## K4GaBr5 in I4
PBEsol results
remark: without LO-TO splitting
highest phonon wavenumber at q = 0 (without LO–TO splitting): 127 cm^-1

## Ru3Al2Si in Cmmm
PBEsol results
remark: without LO-TO splitting
highest phonon wavenumber at q = 0 (without LO–TO splitting): 368 cm^-1

## V4Co4SiGe3 in No. 215
PBEsol results
remark: without LO-TO splitting
highest phonon wavenumber at q = 0 (without LO–TO splitting): 383 cm^-1

## Sn3Ge8Pb in P3m1
r2SCAN results
remark: without LO-TO splitting
highest phonon wavenumber at q = 0 (without LO–TO splitting): 265 cm^-1

## Rb2AuCuSe2 in C2/m, +2% uniaxial strain along [100], other dimensions held
r2SCAN results
remark: without LO-TO splitting
highest phonon wavenumber at q = 0 (without LO–TO splitting): 305 cm^-1

## Ga3AlN2P2 in No. 8
PBEsol results
remark: without LO-TO splitting
highest phonon wavenumber at q = 0 (without LO–TO splitting): 559 cm^-1

## Mg2Sc2Si2O in No. 139
SevenNet-l3i5 (machine-learned potential) results
remark: without LO-TO splitting
highest phonon wavenumber at q = 0 (without LO–TO splitting): 362 cm^-1

## TiSn2Se6 in No. 12
r²SCAN+rVV10 results
remark: without LO-TO splitting
highest phonon wavenumber at q = 0 (without LO–TO splitting): 270 cm^-1

## Co3Al2Ge2 in No. 71, +1% (100) biaxial strain, out-of-plane dimension fixed
PBEsol results
remark: without LO-TO splitting
highest phonon wavenumber at q = 0 (without LO–TO splitting): 371 cm^-1

## Sr2N2Cl in No. 15, in the Ba2N2Cl lattice
PBEsol results
remark: without LO-TO splitting
highest phonon wavenumber at q = 0 (without LO–TO splitting): 1241 cm^-1

## α-Ta2C in P-3m1, +2.4% shear strain between [11-20] and [1-100]
MACE-MPA-0 (machine-learned potential) results
remark: without LO-TO splitting
highest phonon wavenumber at q = 0 (without LO–TO splitting): 585 cm^-1

## InAl3P2Sb2 in No. 160, (0001) biaxial strain, ε = +1.5%
HSE06 results
remark: without LO-TO splitting
highest phonon wavenumber at q = 0 (without LO–TO splitting): 434 cm^-1

## BaCaZr2O6 in Imm2
PBEsol results
remark: without LO-TO splitting
highest phonon wavenumber at q = 0 (without LO–TO splitting): 774 cm^-1

## ZnCd3SSe2Te in No. 8, +3% [010] uniaxial strain
HSE03 results
remark: without LO-TO splitting
highest phonon wavenumber at q = 0 (without LO–TO splitting): 262 cm^-1

## Ag2HgGaF6 in No. 12
HSE06 results
remark: doubtful: it relaxed to a cell whose proportions differ from the given one's by over 8%; without LO-TO splitting
highest phonon wavenumber at q = 0 (without LO–TO splitting): 529 cm^-1

## Y6BiO12 in No. 148, (11-20) biaxial strain, ε = -1.5%
PBEsol results
remark: without LO-TO splitting
highest phonon wavenumber at q = 0 (without LO–TO splitting): 632 cm^-1

## BaCuZnIn in R3m
PBEsol results
remark: without LO-TO splitting
highest phonon wavenumber at q = 0 (without LO–TO splitting): 179 cm^-1

## Na2BiInS4 in No. 10
SevenNet-0 (machine-learned potential) results
remark: without LO-TO splitting
highest phonon wavenumber at q = 0 (without LO–TO splitting): 269 cm^-1

## SrMgO2 in No. 129
MACE-MPA-0 (machine-learned potential) results
remark: without LO-TO splitting
highest phonon wavenumber at q = 0 (without LO–TO splitting): 583 cm^-1

## MgCdS2 in P-4m2
r2SCAN results
remark: without LO-TO splitting
highest phonon wavenumber at q = 0 (without LO–TO splitting): 371 cm^-1

## Ca6SnPbNF in No. 216
PBEsol results
remark: without LO-TO splitting
highest phonon wavenumber at q = 0 (without LO–TO splitting): 422 cm^-1

## beta-silicon carbide, (111) biaxial strain, ε = +1.5%
r2SCAN results
remark: without LO-TO splitting
highest phonon wavenumber at q = 0 (without LO–TO splitting): 791 cm^-1
lab value: unstrained SiC (3C (zinc blende), F-43m): highest zone-centre phonon = 797.5 cm⁻¹ (292 K, FTIR reflectance)

## Mg2ZrO4 in No. 55
rigid-ion Morse (force field) results
remark: without LO-TO splitting
highest phonon wavenumber at q = 0 (without LO–TO splitting): 831 cm^-1

## Ca3Sc2O6 in No. 139
PBEsol results
remark: without LO-TO splitting
highest phonon wavenumber at q = 0 (without LO–TO splitting): 711 cm^-1

## TaVGa2 in No. 38, (001) biaxial strain, ε = -0.8%
r2SCAN results
remark: without LO-TO splitting
highest phonon wavenumber at q = 0 (without LO–TO splitting): 317 cm^-1

## NiCu3Ag2 in No. 164
PBEsol results
remark: without LO-TO splitting
highest phonon wavenumber at q = 0 (without LO–TO splitting): 274 cm^-1

## Sc2AlO in No. 194
HSE06 results
remark: without LO-TO splitting
highest phonon wavenumber at q = 0 (without LO–TO splitting): 433 cm^-1

## LiCd2GaTe4 in I-42m, at 3 GPa
PBEsol results
remark: without LO-TO splitting
highest phonon wavenumber at q = 0 (without LO–TO splitting): 374 cm^-1

## BaCd2S3 in No. 71, in the BaSr2S3 lattice
HSEsol results
remark: without LO-TO splitting
highest phonon wavenumber at q = 0 (without LO–TO splitting): 224 cm^-1

## W in Pm-3n, -0.5% uniaxial strain along [110]
HSE06 results
remark: without LO-TO splitting
highest phonon wavenumber at q = 0 (without LO–TO splitting): 250 cm^-1

## aluminum monoxycarbide in No. 122
r2SCAN results
remark: without LO-TO splitting
highest phonon wavenumber at q = 0 (without LO–TO splitting): 827 cm^-1

## La3TaO7 in C2221
SevenNet-l3i5 (machine-learned potential) results
remark: without LO-TO splitting
highest phonon wavenumber at q = 0 (without LO–TO splitting): 787 cm^-1